Computed values

With DFT-LDA, we obtain for Ge3Si (Pmma) (+3% biaxial strain in the (010) plane) a lowest optical phonon at the zone centre (negative if imaginary) of 73.22 cm⁻¹. With optB88-vdW, we obtain for V2RhSi2 (P4/mbm) (on the lattice of Ti2RhSi2) a net magnetic moment of 0.31 μB/atom. With MACE-MPA-0 (machine-learned potential), we obtain for Hf3MoCN3 (Pm-3m) a shear modulus (Hill average) of 142.7 GPa, a Young's modulus (Hill average) of 367.1 GPa, an elastic constant C11 of 561.3 GPa, an elastic constant C12 of 148.0 GPa, an elastic constant C44 of 111.0 GPa and a Poisson's ratio (Hill average) of 0.286. With MS0, we obtain for monoclinic FePTe (P2₁/c, no. 14) a calculated band gap of 1.30 eV. With HSE06 hybrid DFT, we obtain for hexagonal Y₃CuPbS₇ (P6₃, no. 173) a calculated band gap of 1.57 eV. Calculations on BaHSBr (P63mc) with HSE06 hybrid DFT yield a calculated band gap of 4.96 eV. Calculations on cubic MgTiIrZn (F4̄3m, no. 216) with SevenNet-0 (machine-learned potential) (remark: without LO-TO splitting) yield a highest zone-center phonon frequency of 247 cm-1. With DFT (PBEsol), we obtain for NaScO2 (R3m) a volume of 11.9 Å³/atom. In experiments on NaScO2 (R-3m), the volume is 11.77 Å³/atom (diffraction).